tetragonal RhNi₄ [I4/mmm], (101) slab, thickness t = 10.0 Å; r²SCAN; work function: 4.44 eV
monoclinic Y₆N₅F [C2/m], (010) slab, thickness t = 15.5 Å; optPBE-vdW; work function: 3.23 eV
NaCl-type InSe, (001) slab, thickness t = 14.5 Å; LDA; work function: 4.55 eV [experimental value: InSe (R3m): work function 4.5 eV ((001) face, XPS secondary-electron cutoff)]
hexagonal Ba₂SrAu₆ [P6/mmm], (101̄0) slab, thickness t = 21.4 Å; r2SCAN+SOC; work function: 3.23 eV